Ge2MoSi2Ti in #22 was studied in r2SCAN+SOC, where its atomic volume equals 14.6 Å3/atom. Within vdW-DF2, Zr6ZnSb2 in P-62m (at 1 GPa) is found to have an atomic volume of 23.2 Å3/atom. CdCs2Se2 in #72 was studied in SevenNet-0+D3(BJ) (machine-learned potential), where its atomic volume equals 38.3 Å3/atom. CuMg4Pd7Zr4 in #8 was studied in SevenNet-0 (machine-learned potential), where its atomic volume equals 18.2 Å3/atom. Within PBEsol, Pd4Sc3Ti in #139 (-1% biaxial strain in the (001) plane) is found to have an atomic volume of 16.8 Å3/atom. Within EAM (force field), NiPt2 in #12 is found to have an atomic volume of 13.5 Å3/atom. Within PET-OMAD-S (machine-learned potential), antifluorite Be2Si is found to have an atomic volume of 12.1 Å3/atom. NiSe6Ta2 in #12 (at 1 GPa) was studied in r2SCAN+rVV10, where its atomic volume equals 21.3 Å3/atom. CS2Sc4Se in #2 (+1.2% biaxial strain in the (001) plane) was studied in PET-OMat-S (machine-learned potential), where its atomic volume equals 17.5 Å3/atom. BaSrAu3Pb4As in Pmm2 was studied in HSE06, where its atomic volume equals 28.7 Å3/atom. Within rev-vdW-DF2, tin(II) bromide in #164 is found to have an atomic volume of 34.0 Å3/atom. Lu2O7Pt2 in #227 (-3.6% biaxial strain in the (111) plane) was studied in PBEsol, where its atomic volume equals 11.1 Å3/atom. Bi4Cd5Sr in #164 (+1% uniaxial strain along [11-20]) was studied in r²SCAN, where its atomic volume equals 31.1 Å3/atom. Within r²SCAN, Nb8Re in #139 is found to have an atomic volume of 17.6 Å3/atom. Within PBEsol, HfIr6Sn in P4/mmm is found to have an atomic volume of 15.2 Å3/atom. KLaO6Ti2 in #38 was studied in PBEsol, where its atomic volume equals 11.8 Å3/atom. Within PBEsol, Ge2Si3Ti5 in #10 (at 1.5 GPa) is found to have an atomic volume of 14.4 Å3/atom. Ni3Ti in #59 (at 15 GPa) was studied in MEAM (force field), where its atomic volume equals 11.1 Å3/atom. In the lab, Ni3Ti (P63/mmc) at ambient pressure shows a volume of 11.67 Å³/atom (diffraction). Within PET-OMAD-S+D3(BJ) (machine-learned potential), C12Cl8N4S2 in #12 (at 3 GPa) is found to have an atomic volume of 13.9 Å3/atom. Co2Fe2Ni5 in #12 was studied in MACE-MPA-0 (machine-learned potential), where its atomic volume equals 11.2 Å3/atom. Cd2S3Sn4Te3 in #6 was studied in PBEsol, where its atomic volume equals 26.2 Å3/atom. Nb2TaTiW4 in #166 was studied in HSE12s, where its atomic volume equals 16.5 Å3/atom. Fe5Ga2Si in #139 (-1.5% biaxial strain in the (001) plane) was studied in PBEsol, where its atomic volume equals 10.8 Å3/atom. Cu3GaTe4 in #121 was studied in PET-OMat-S (machine-learned potential), where its atomic volume equals 26.7 Å3/atom.